{"compound": "Zr6CuAs2", "space_group": "P-62m", "method": "HSE06 hybrid DFT", "remark": "doubtful: it includes the strain energy of another functional's geometry", "energy of formation [eV per atom]": -0.74}
{"compound": "Pd₃Ni₄", "space_group": "R3m, No. 160", "method": "PET-OMat-S (machine-learned potential)", "energy of formation [eV per atom]": 0.06}
{"compound": "FeCo2Ge2", "space_group": "Pmma", "method": "DFT (PBEsol)", "energy of formation [eV per atom]": -0.23}
{"compound": "Mo₂SeTe₃", "space_group": "C2/m, No. 12", "method": "PET-OMat-S (machine-learned potential)", "remark": "doubtful: it includes the strain energy of another functional's geometry", "energy of formation [eV per atom]": -0.36}
{"compound": "WTaAs₃", "space_group": "C2/m, No. 12", "method": "HSE06 hybrid DFT", "remark": "doubtful: it includes the strain energy of another functional's geometry", "energy of formation [eV per atom]": -0.28}
{"compound": "TaNiTe₂", "space_group": "Pmna, No. 53", "system": "2D sheet, 1L nanosheet", "method": "rVV10", "energy of formation [eV per atom]": -0.20}
{"compound": "TaNiP", "space_group": "Pnma, No. 62", "method": "r2SCAN meta-GGA", "energy of formation [eV per atom]": -0.81}
{"compound": "Pu4AsP3", "space_group": "Pm-3m", "method": "r2SCAN meta-GGA", "energy of formation [eV per atom]": -1.54}
{"compound": "Ge3Te4", "space_group": "C2/m", "method": "r2SCAN+SOC", "remark": "doubtful: it includes the strain energy of another functional's geometry", "energy of formation [eV per atom]": 0.02}
{"compound": "RbMgBi", "space_group": "P4/nmm", "method": "DFT (PBEsol)", "energy of formation [eV per atom]": -0.49}
{"compound": "Ba₂SrSnTe₄", "space_group": "Amm2, No. 38", "method": "PET-OMAD-S (machine-learned potential)", "energy of formation [eV per atom]": -1.34}
{"compound": "Ti₂FePdSb₂", "space_group": "I4̄2d, No. 122", "method": "r2SCAN meta-GGA", "energy of formation [eV per atom]": -0.59}
{"compound": "Ta₄Nb₅Rh", "space_group": "P4/mmm, No. 123", "method": "r2SCAN+rVV10", "remark": "doubtful: it includes the strain energy of another functional's geometry", "energy of formation [eV per atom]": -0.10}
{"compound": "Ga₃PAsSb", "space_group": "Cmc2₁, No. 36", "method": "r2SCAN meta-GGA", "energy of formation [eV per atom]": -0.36}
{"compound": "FePd₂SeS", "space_group": "Ima2, No. 46", "method": "PET-OMat-S (machine-learned potential)", "energy of formation [eV per atom]": -0.28}
{"compound": "NbAuSe₂", "space_group": "P6₃/mmc, No. 194", "method": "HSE06 hybrid DFT", "remark": "doubtful: it includes the strain energy of another functional's geometry", "energy of formation [eV per atom]": -0.73}
{"compound": "TiAuZn₂", "space_group": "F4̄3m, No. 216", "method": "HSE06 hybrid DFT", "remark": "doubtful: it includes the strain energy of another functional's geometry", "energy of formation [eV per atom]": -0.25}
{"compound": "BaBiO₃", "space_group": "P1̄, No. 2", "method": "r2SCAN+rVV10", "remark": "doubtful: it includes the strain energy of another functional's geometry", "energy of formation [eV per atom]": -2.11}
{"compound": "Nb₄Co₅Ni₃", "space_group": "Pm, No. 6", "method": "DFT (PBEsol)", "energy of formation [eV per atom]": -0.20}
{"compound": "PdGa", "space_group": "P2₁3, No. 198", "experimental value": "formation enthalpy -143.2 kJ/mol (powder, direct synthesis calorimetry)", "method": "r2SCAN meta-GGA", "energy of formation [eV per atom]": -0.66}
{"compound": "ZnHfO₃", "space_group": "R3̄, No. 148", "method": "DFT-LDA", "remark": "doubtful: it includes the strain energy of another functional's geometry", "energy of formation [eV per atom]": -3.03}
{"compound": "Nb₄Fe₂NiPtSn₄", "space_group": "I4̄, No. 82", "method": "WC", "energy of formation [eV per atom]": -0.38}
{"compound": "Sb₂SeTe₂", "space_group": "P1̄, No. 2", "method": "LAK", "remark": "doubtful: it includes the strain energy of another functional's geometry", "energy of formation [eV per atom]": -0.06}
{"compound": "SrTl₂AsP", "space_group": "P1, No. 1", "method": "DFT-LDA", "remark": "doubtful: it includes the strain energy of another functional's geometry", "energy of formation [eV per atom]": -0.43}
{"compound": "Mg₂Cd₄S₄TeSe", "space_group": "Cm, No. 8", "method": "r2SCAN meta-GGA", "energy of formation [eV per atom]": -0.98}
{"compound": "Sr₄PbS₅", "space_group": "I4/m, No. 87", "method": "DFT (PBEsol)", "energy of formation [eV per atom]": -1.87}
{"compound": "Rb₂NaP", "space_group": "P6₃/mmc, No. 194", "method": "r2SCAN+SOC", "remark": "doubtful: it includes the strain energy of another functional's geometry", "energy of formation [eV per atom]": -0.36}
{"compound": "Li₃Ag₄Au₄", "space_group": "Cm, No. 8", "method": "OFR2", "remark": "doubtful: it includes the strain energy of another functional's geometry", "energy of formation [eV per atom]": -0.27}
{"compound": "Sr6AsP2At3", "space_group": "C2/m", "method": "HSE06 hybrid DFT", "energy of formation [eV per atom]": -1.64}
{"compound": "BaSr₃S₂H₄", "space_group": "Cm, No. 8", "method": "r2SCAN-L", "energy of formation [eV per atom]": -1.31}
{"compound": "Al2Ga2NPAs2", "space_group": "C2", "method": "WC", "remark": "doubtful: it includes the strain energy of another functional's geometry", "energy of formation [eV per atom]": -0.44}
{"compound": "Na₂H₆PtO₆", "space_group": "P3̄, No. 147", "system": "2D sheet, 1L nanosheet", "method": "rVV10", "energy of formation [eV per atom]": -1.12}